Calculated properties

B3 beryllium telluride / HSE06 / V/N: 22.3 A^3/atom
CsISO2 in Cm / r2SCAN / V/N: 27.7 A^3/atom
HfCuSn in P6_3mc / MACE-MPA-0 (machine-learned potential) / V/N: 18.7 A^3/atom
MgZn3Zr4Rh4 in I4mm / MACE-MPA-0 (machine-learned potential) / V/N: 17.0 A^3/atom
Lu2PbI2 in R-3m / BEEF-vdW / V/N: 37.1 A^3/atom
Mg2CdZnTe4 in Pmm2 / r²SCAN+D3(BJ)-ATM / V/N: 32.3 A^3/atom
Ta4WCr in P4/mmm / HSE12 / V/N: 16.6 A^3/atom
PbTi4O9 in C2 / r2SCAN / V/N: 13.7 A^3/atom
wurtzite boron monophosphide, +1.6% axial strain in the [0001] direction / r2SCAN / V/N: 11.8 A^3/atom [measured: unstrained BP (F-43m): volume = 11.77 Å³/atom (diffraction)]
gallium(III) phosphide / GFN1-xTB (tight binding) / V/N: 22.6 A^3/atom [measured: volume = 20.24 Å³/atom (diffraction)]
Pd5Hf in Cmmm / r2SCAN / V/N: 15.6 A^3/atom
Sc2InAlN4 in Cm / PBEsol / V/N: 10.8 A^3/atom